| Crystal | Space group | Case | Method | Result | observed |
|---|---|---|---|---|---|
| Ga2AlAsSb2 | Imm2 | - | DFT-r2SCAN | lattice constant a 4.235 Å; lattice constant b 4.242 Å; lattice constant c 17.93 Å; density 4.998 g/cm³; mean distance to the nearest neighbour 2.572 Å; mean distance from Al to its 4 nearest neighbours 2.576 Å | - |
| tetragonal La$_2$GeMoO$_8$ | I$\bar{4}$ | under biaxial strain of +0.8% in the (001) plane | DFT-r2SCAN | lattice constant a 5.334 Å; lattice constant c 11.61 Å; density 5.774 g/cm³; mean distance to the nearest neighbour 1.902 Å; shortest distance from Ge to its first shell of neighbours 1.785 Å; longest distance from Ge to its first shell of neighbours 1.785 Å | - |
| orthorhombic strontium pyrotantalate | Cmcm | 20 GPa | DFT-r2SCAN | lattice constant a 3.879 Å; lattice constant b 25.13 Å; lattice constant c 5.502 Å; density 8.038 g/cm³; mean distance to the nearest neighbour 1.986 Å; shortest distance from O to its first shell of neighbours 1.808 Å | Sr2Ta2O7 (Cmcm): a = 3.938, b = 27.199, c = 5.693 Å (on the paper's own axes) |
| HfZr2 | P6/mmm | - | DFT-r2SCAN | lattice constant a 5.009 Å; lattice constant c 3.127 Å; density 8.822 g/cm³; mean distance to the nearest neighbour 2.970 Å | - |
| CsCl-type LaIn | Pm$\bar{3}$m | - | DFT-r2SCAN | lattice constant a 3.957 Å; density 6.801 g/cm³; mean distance to the nearest neighbour 3.427 Å | a = 3.985 Å (CsCl type, 298 K) |
| orthorhombic BaIn$_2$S$_2$Se$_2$ | Cccm | - | DFT-r2SCAN | lattice constant a 6.710 Å; lattice constant b 11.28 Å; lattice constant c 11.23 Å; density 4.601 g/cm³; mean distance to the nearest neighbour 2.624 Å | - |
| trigonal Mg$_3$RhCu$_2$ | P$\bar{3}$m1 | - | DFT-r2SCAN | lattice constant a 4.387 Å; lattice constant c 5.397 Å; density 5.593 g/cm³; mean distance to the nearest neighbour 2.659 Å | - |
| trigonal TaPt$_2$S$_3$Se$_3$ | P3m1 | - | r2SCAN+D3(BJ) | lattice constant a 3.563 Å; lattice constant c 16.84 Å; density 8.113 g/cm³; mean distance to the nearest neighbour 2.462 Å; shortest distance from Pt to its first shell of neighbours 2.399 Å; longest distance from Pt to its first shell of neighbours 2.474 Å | - |
| K2NiF4-type Rb2ZnF4 | I4/mmm | - | DFT-HSE06 | lattice constant a 4.172 Å; lattice constant c 13.78 Å; density 4.325 g/cm³; mean distance to the nearest neighbour 2.278 Å | a = 4.104, c = 13.28 Å (K2NiF4 type) |
| trigonal Al$_2$Tl$_2$SSe$_3$ | P3m1 | under biaxial strain of -2% in the (0001) plane | DFT-r2SCAN | lattice constant a 3.650 Å; lattice constant c 15.55 Å; density 6.774 g/cm³; mean distance to the nearest neighbour 2.699 Å; shortest distance from Se to its first shell of neighbours 2.537 Å; longest distance from Se to its first shell of neighbours 2.549 Å | - |
| rhombohedral Ca$_3$Sb$_2$S$_4$Te$_2$ | R$\bar{3}$m | under biaxial strain of -0.75% in the (0001) plane | r2SCAN+D3(BJ) | lattice constant a 4.046 Å; lattice constant c 60.28 Å; density 4.356 g/cm³; mean distance to the nearest neighbour 2.872 Å; shortest distance from Ca to its first shell of neighbours 2.829 Å; longest distance from Ca to its first shell of neighbours 2.844 Å | - |
| AsSBr | P21/m | - | HSE06+D3 | lattice constant a 6.288 Å; lattice constant b 3.711 Å; lattice constant c 6.729 Å; density 3.953 g/cm³; mean distance to the nearest neighbour 2.430 Å; mean distance from S to its 3 nearest neighbours 2.432 Å | - |